Computed values

Experimentally, NiAs2 (rammelsbergite, Pnnm) has a density of 7.091 g/cm³ (X-ray density). DFT-PBEsol gives monoclinic nickel diarsenide [C2/c] a lattice parameter a of 6.598 angstrom, a unit-cell edge length b of 5.924 angstrom, a c lattice constant of 5.935 angstrom, a density ρ of 6.766 g/cm^3, an average distance from each atom to its closest neighbor of 2.284 angstrom and a β (conventional cell) of 118.1 degrees. DFT-PBEsol predicts that hexagonal zirconium iron antimonide (Zr3Fe4Sb2) [P-62m] (+4.5% uniaxial strain along [11-20]) has a lattice parameter a of 6.585 angstrom, a c lattice constant of 3.875 angstrom, a density ρ of 8.231 g/cm^3, an average distance from each atom to its closest neighbor of 2.475 angstrom, a shortest bond length from Fe to its first coordination sphere of 2.385 angstrom and a maximum first-shell bond length around iron of 2.930 angstrom. DFT-PBE predicts that monoclinic Pd3Rh3SbBi5 [Cm] has a DOS within ~0.4 eV of EF of 0.587 states/eV per atom. PBE+D3(BJ) predicts that B2NP [Cm] (+2.4% uniaxial strain along [001], other dimensions held) has an average distance from each atom to its closest neighbor of 1.622 angstrom, a shortest bond length from N to its first coordination sphere of 1.516 angstrom and a maximum first-shell bond length around nitrogen of 1.561 angstrom. DFT-PBE predicts that monoclinic hafnium tungsten titanium oxide (Hf2WTiO8) [C2/m] (+1.6% biaxial strain in the (010) plane) (remark: doubtful) has a DOS within ~0.4 eV of EF of 0.521 states/eV per atom. DFT-PBE predicts that InAlGe [P63/mmc] (remark: doubtful) has a DOS within ~0.2 eV of EF of 0.413 states/eV per atom. DFT-PBE predicts that Al2PAs [R-3m] has a lattice parameter a of 3.637 angstrom, a c lattice constant of 18.27 angstrom, a density ρ of 3.806 g/cm^3, an average distance from each atom to its closest neighbor of 2.568 angstrom, a shortest bond length from P to its first coordination sphere of 2.542 angstrom and a maximum first-shell bond length around phosphorus of 2.542 angstrom. As measured, ZnIn2Te4 (I-4) has a band gap of 1.4 eV (indirect, photoconductivity). GLLB-SC gives tetragonal zinc indium telluride [I-4] a calculated band-gap energy of 1.70 eV. HSE06@PBE gives a sheet of Bi2Sb2Te3Se3 an E_vac − E_VBM of 5.53 eV. GLLB-SC gives monoclinic Ge3Si3N8 [C2] (+1% uniaxial strain along [100], other dimensions held) (remark: doubtful) a directional harmonic mean hole mass ⟨1/mh*⟩⁻¹ of 1.723 m0. rev-vdW-DF2 predicts that rhombohedral SnSi3C2Ge2 [R3m] has a formation energy from the elements of 0.18 eV atom⁻¹. DFT-PBE gives ZrTiSi4 [F222] a lattice parameter a of 4.967 angstrom, a unit-cell edge length b of 8.493 angstrom, a c lattice constant of 8.811 angstrom, a density ρ of 4.493 g/cm^3, an average distance from each atom to its closest neighbor of 2.609 angstrom and a shortest bond length from Zr to its first coordination sphere of 2.651 angstrom. MACE-MPA-0 (machine-learned potential) gives tetragonal strontium tantalum tin oxide (Sr3Ta2SnO9) [P4/mmm] a bulk modulus of 140 GPa. r2SCAN+rVV10 gives monoclinic hafnium zirconium selenide (HfZrSe4) [C2/m] (+1% biaxial strain in the (100) plane) a mean atomic volume of 25.8 Å3/atom. PBE+U gives orthorhombic Eu2Zn3Sn intermetallic [Pmc2_1] a formation energy from the elements of -0.40 eV atom⁻¹. PBE+D2 gives ZrTe2 [P63/mmc] (remark: doubtful: it includes the strain energy of another functional's geometry) an energy relative to the 1T phase of 115.4 meV atom⁻¹. DFT-PBE gives hexagonal sodium lithium barium arsenide (NaLiBa2As2) [P-62m] (+3% biaxial strain in the (10-10) plane, other dimensions held) a CBM effective mass of 0.14 m0. DFT-PBEsol predicts that tetragonal CoNi2Al3 intermetallic [P4/mmm] (+4.5% shear strain between [100] and [001]) has a DOS within ~0.2 eV of EF of 0.486 states/eV per atom, a strain energy of 10.12 meV atom⁻¹ and a τ_shear of 6.145 GPa. PW91 gives RbScCuN2 [P-4m2] (+3.6% shear strain between [100] and [001]) a magnetic moment per atom of 0.00 μB/atom. DFT-r2SCAN predicts that monoclinic Mg4HfSiO8 [C2/m] (at 8 GPa) has a CBM effective mass of 0.49 m0. rev-vdW-DF2 predicts that orthorhombic CoSbH3 [Cmcm] has a DOS within ~0.2 eV of EF of 0.157 states/eV per atom. PET-OMat-S (machine-learned potential) predicts that InGa2N3 [P3m1] (+2% biaxial strain in the (0001) plane) has a strain energy of 10.04 meV atom⁻¹ and a mean in-plane stress σ∥ (positive = tensile) of 5.862 GPa. DFT-PBEsol predicts that Sr2HfTiO6 [P4/mmm] (+1% uniaxial strain along [100]) has a strain energy of 0.966 meV atom⁻¹ and an applied uniaxial stress (σ > 0 for tension) of 2.568 GPa. In experiments on unstrained As (black arsenic, Cmce), the band gap is 0.3 eV (direct, bulk). LDA (VWN) predicts that As [Cmce] (-1.5% uniaxial strain along [001]) has a calculated band-gap energy of 0.00 eV. DFT-PBE predicts that trigonal gallium aluminum arsenide (Ga2AlAs3) [P3m1] (P3m1 order with 17% unlike pairs) has a mean atomic volume of 23.7 Å3/atom. DFT-PBEsol gives an atomically thin sheet of HfSnS2Te2 (+3% uniaxial strain in its plane, at right angles to a shortest lattice vector, other dimensions held) an average distance from each atom to its closest neighbor of 2.646 angstrom, a vertical distance between the top and bottom atoms of 3.224 angstrom, a shortest bond length from Te to its first coordination sphere of 2.911 angstrom and a maximum first-shell bond length around tellurium of 2.978 angstrom. Measurements on unstrained PdSb (P63/mmc) find a volume of 20.10 Å³/atom (diffraction). MACE-MPA-0 (machine-learned potential) predicts that sudburyite (PdSb) [P63/mmc] (+4.5% biaxial strain in the (10-10) plane) has a mean atomic volume of 21.8 Å3/atom. MACE-MPA-0 (machine-learned potential) predicts that rhombohedral potassium titanium sulfide (KTiS2) [R-3m] (-1.5% biaxial strain in the (11-20) plane) has a strain energy of 3.661 meV atom⁻¹ and a mean in-plane stress σ∥ (positive = tensile) of -1.913 GPa. DFT-r2SCAN predicts that monoclinic In4Ga2As3Sb3 [C2] has a formation energy from the elements of -0.30 eV atom⁻¹. DFT-r2SCAN gives an atomically thin sheet of yttrium zirconium chloride (YZrCl2) (+3.6% biaxial strain in its plane) (remark: without LO-TO splitting) a highest Γ-point phonon frequency of 286 cm^-1. MACE-MPA-0 (machine-learned potential) gives tetragonal YGe2NbO8 [I-4] a mean atomic volume of 11.0 Å3/atom. DFT-PBEsol gives rhombohedral scandium vanadium arsenide (ScVAs2) [R-3m] (-0.8% biaxial strain in the (0001) plane) an εzz (z normal to the (0001) plane) of 0.799 %.